Computed values

1. ScGaAlN3 [I4mm]: vdW-DF-C09 volume 9.9 Å³ per atom
2. ordered AlAs₀.₂₅Sb₀.₇₅ [R3m]: GGA-PBEsol hole mass (harmonic mean over directions) 0.184 m_e, shear modulus (Hill average) 30.61 GPa, Young's modulus (Hill average) 77.86 GPa, elastic constant C11 102.2 GPa, elastic constant C12 35.80 GPa
3. strontium metaborate (SrB₂O₄) [Cccm]: GGA-PBEsol transverse speed of sound in a polycrystal 3.817 km/s, elastic Debye temperature 574.9 K
4. Hf₂PtSe₃Te₃ [Cm], -2% axial strain in the [010] direction: r2SCAN+D3(BJ) (remark: without LO-TO splitting) highest zone-center phonon frequency 219 cm⁻¹
5. ordered AlP₀.₄As₀.₂Sb₀.₄ [R3m]: r²SCAN lattice constant a 4.095 Å, lattice constant c 50.36 Å, density 3.511 g/cm³, mean distance to the nearest neighbour 2.464 Å, shortest distance from Al to its first shell of neighbours 2.374 Å, longest distance from Al to its first shell of neighbours 2.658 Å
6. ordered InAs₀.₇₅P₀.₂₅ [Cm]: GFN1-xTB (tight binding) highest zone-centre vibration of the computed cell 325.4 cm⁻¹, energy of mixing from InP and InAs in the P63mc structure -16.53 meV/atom
7. CsInCl₂ [R3̄m]: r²SCAN lowest optical phonon at the zone centre (negative if imaginary) 15.52 cm⁻¹, mean electronic relative permittivity 3.188, long-wavelength refractive index (mean over directions) 1.786, birefringence (extraordinary less ordinary index) -0.069
8. baddeleyite-type hafnium oxide: PET-OMAD-S (machine-learned potential) (remark: without LO-TO splitting) highest zone-center phonon frequency 751 cm⁻¹ [experiment: highest zone-centre phonon 773 cm⁻¹ (Raman scattering)]